r2SCAN gives Na2Zn(CO3)2 (R-3) a r2SCAN gap without the coupling of 4.39 eV. r2SCAN gives MgPt(BO3)2 (R-3) a r2SCAN gap without the coupling of 2.75 eV. r2SCAN predicts that Na2LiAlF6 (P21/c) has a r2SCAN gap without the coupling of 8.56 eV. r2SCAN predicts that C12H10O2PbS2 (P21/c) has a r2SCAN gap without the coupling of 1.41 eV. r2SCAN predicts that BaIn2Se4 (Cccm) has a r2SCAN gap without the coupling of 2.41 eV. Experimentally, BaIn2Se4 (Fddd) has a band gap of 2.62 eV (single crystal, 11 K, optical energy gap). r2SCAN predicts that CsKPbCl4 (I4mm) has a r2SCAN gap without the coupling of 3.08 eV. r2SCAN gives C15H10Cl2N4O2 (P-1) a r2SCAN gap without the coupling of 2.80 eV. r2SCAN predicts that C15H9Br3N2O2 (P1) has a r2SCAN gap without the coupling of 3.21 eV. r2SCAN gives ordered W0.25Mo0.75Se2 (P-6m2) a r2SCAN gap without the coupling of 1.00 eV. r2SCAN gives Mg2ScPaN4 (P2/m) a r2SCAN gap without the coupling of 1.64 eV. r2SCAN gives CsAl(SO4)2 (P-3m1) a r2SCAN gap without the coupling of 6.40 eV. r2SCAN predicts that Rb3TaPo3Se (R3m) has a r2SCAN gap without the coupling of 1.44 eV. r2SCAN gives C13H15BrF4N2 (Cc) a r2SCAN gap without the coupling of 3.29 eV. r2SCAN gives C12H12N2O2S2 (P21/c) a r2SCAN gap without the coupling of 3.08 eV. r2SCAN gives Ca11GaP9 (Iba2) a r2SCAN gap without the coupling of 1.76 eV. r2SCAN gives AgInGeS3 (Cmcm) a r2SCAN gap without the coupling of 1.22 eV.